Task: estimate the GGA-PBE result for the NbP (100) surface (space group No. 109) (slab thickness = 5.0 Å).
Answer: calculated band gap 0.00 eV
Experiment gives bulk NbP (I41md) a band gap of 0 eV (a metal, no gap).

Q: What does GGA-PBE give for the (100) surface of GaAl4P3As2 (space group Imm2) (5.9 Å film)?
A: The calculated band gap is 0.43 eV.

Q: What does r2SCAN+D3(BJ) give for HfZrSn4S8Se4 (space group Cm)?
A: The calculated band gap is 0.91 eV.

Task: estimate the GGA-PBE result for BAs (space group P63/mmc).
Answer: calculated band gap 0.00 eV
In experiments on BAs (F-43m), the band gap is 1.8 eV (approximate value).